Formula  Space group  Theory  Atomic volume [A^3/atom]  measured
mercury selenide  P3_221  PBE+D3(BJ)  25.7  HgSe (F-43m): volume = 27.98 Å³/atom (diffraction)